First-principles data

DFT (PBE) run on VPt₂Si₃ (Pmc2₁), neutral Va_Pt (next to 2 Pt, 5 Si and 3 V), relative to the pure elements, supercell of 24 atoms (remark: doubtful: it includes the strain energy of another functional's geometry) finished: formation energy E_f = 2.38 eV
DFT (PBE) run on HfN (P63/mmc), (10-10) surface, 5.5 Å film finished: surface energy per unit area = 1.94 J m-2
DFT (r2SCAN) run on ordered W₀.₇₅Mo₀.₂₅ (Cmmm) finished: computed band gap = 0.00 eV
DFT (PBEsol) run on Pt2GeSi (P21/m), (010) surface, 7.3 Å film finished: surface energy per unit area = 1.51 J m-2
DFT (PBE) run on mitrofanovite Pt₃Te₄, (101̄1)-oriented surface, thickness t = 10.3 Å finished: surface energy per unit area = 0.69 J m-2
DFT (PBEsol) run on Zn₄SSeTe₂ (P3m1) finished: computed direct band gap = 0.414 eV
HSE03 run on In₃Ga₃B₂N₈ (Cm) finished: computed band gap = 1.05 eV
DFT-LDA run on In₃P₂As (P3m1) finished: computed band gap = 0.17 eV
DFT (PBEsol) run on K₂Ag₂TiTe₄ (P4₂/mcm) finished: electron effective mass = 1.31 m_e
hybrid DFT (HSE06) run on germanium monoselenide (GeSe), Al_Ge in a sheet, dopant: Al, 12.5% finished: computed widest band gap in the vicinity of the Fermi level = 0.617 eV, computed E_gap (HOMO-LUMO) = 0.000 eV
DFT (PBE) run on Ti₂SO (Imm2), (010)-oriented surface, thickness t = 9.2 Å finished: computed band gap = 0.00 eV
DFT-LDA run on 3C-silicon carbide (F4̄3m) finished: cell volume per atom = 10.1 A^3/atom; vs measured: volume = 10.35 Å³/atom (diffraction)